Al substituting for Ge (next to 1 Au, 3 Pt and 6 Zn) in PtAuZn2Ge2 (space group R3m) (1 in 8) was studied in PET-OMat-S (machine-learned potential), where its substitutional energy equals -0.69 eV.

Within DFT (PBEsol), the (100) surface of Ga2Al2P3Cl3 (space group C2) (5.1 Å film) is found to have an E_vac − E_CBM of 4.06 eV.

A (110)-oriented surface of Fe₂CoNi (space group No. 123) (4.1 Å film) was studied in DFT (PBE), where its net magnetic moment μ equals 2.07 μ_B/atom.

CoNi₂Sn₂S₂ (space group No. 12) was studied in DFT (PBEsol), where its net magnetic moment μ equals 0.13 μ_B/atom.

S replacing Se (next to 3 Sn) in ZrSn₃Se₈ (space group No. 164) (1 in 24) was studied in PBE+D3(BJ), where its substitutional energy equals -0.23 eV.

A (112̄0)-oriented surface of AuCd (space group No. 166) (10.5 Å film) was studied in DFT (PBEsol), where its work function equals 4.35 eV.

Within DFT (PBEsol), VNbC₂ (space group No. 187) is found to have a net magnetic moment μ of 0.12 μ_B/atom.

A (010)-oriented surface of SrCaSi (space group No. 62) (7.3 Å film) was studied in DFT (PBE), where its E_vac − E_VBM equals 2.14 eV.

In experiments on Bi2Te3 (R-3m), the smallest direct gap is 0.18 eV. Within r2SCAN+D4, Bi2Te3 (space group R-3m) is found to have a theoretical lowest direct bandgap of 0.465 eV.

In experiments on GaSe (P63/mmc), the band gap is 2.0 eV. Within r2SCAN+D3(BJ), beta-GaSe (space group P63/mmc) is found to have a theoretical energy gap of 1.33 eV.

A (110)-oriented surface of Ti₂CN (space group No. 123) (6.4 Å film) was studied in DFT (LDA), where its N(E) within ~0.2 eV of E_F equals 0.312 states/eV per atom.

Within r2SCAN+rVV10, Sb₂InGaSe₄Te₂ (space group No. 8) (remark: doubtful) is found to have a N(E) within ~0.4 eV of E_F of 0.239 states/eV per atom.

The (110) surface of TiTaRu2 (space group P4/mmm) (4.3 Å film) was studied in DFT (r2SCAN), where its N(E) within ~0.2 eV of E_F equals 0.762 states/eV per atom.

Within DFT (r2SCAN), Sn replacing As in B₃P₂As (space group No. 44) (1 in 5) is found to have a theoretical widest band gap in the vicinity of the Fermi level of 1.050 eV and a theoretical highest occupied to lowest unoccupied eigenvalue gap of 0.000 eV.

When HfN (Fm-3m) is measured, the work function is 3.7 eV. Within DFT (r2SCAN), a (101̄0)-oriented surface of hafnium nitride (space group No. 194) (5.4 Å film) is found to have a work function of 4.02 eV.

A two-dimensional structure of SnGeSb₄Te₈ (space group No. 12) (2 layers) was studied in rev-vdW-DF2, where its E_vac − E_CBM equals 4.45 eV.

Measurements on RbCl (Fm-3m) find a formation enthalpy of -103.99 kcal/mol (298 K). Within PET-OMat-S+D3(BJ) (machine-learned potential), B2 rubidium chloride is found to have a ΔH_f of -2.18 eV/atom.

Within DFT (PBEsol), Hf replacing Lu in lutetium nitride (space group No. 139) (under -0.8% of biaxial strain in the (001) plane, 6.25% Hf) is found to have a N(E) within ~0.4 eV of E_F of 0.063 states/eV per atom.

Within DFT (LDA), Ga₃P₂Sb (space group No. 156) is found to have a N(E) within ~0.4 eV of E_F of 0.055 states/eV per atom.

Y₄O₄Br₃Cl (space group No. 107) was studied in SevenNet-0 (machine-learned potential), where its bulk modulus B_0 equals 21 GPa.

A (112̄0)-oriented surface of wurtzite aluminum phosphide (7.8 Å film) was studied in DFT (LDA), where its E_vac − E_CBM equals 4.12 eV.

GaScP₂ (space group No. 123) was studied in DFT (PBE), where its theoretical energy gap equals 0.00 eV.

Within PET-MAD-S 1.6 (machine-learned potential), Nb₆C₂N (space group No. 149) is found to have a ΔH_f of -0.75 eV/atom.

A (010)-oriented surface of MgZn₃S₃Se (space group No. 8) (3.9 Å film) was studied in DFT (PBEsol), where its E_vac − E_CBM equals 3.20 eV.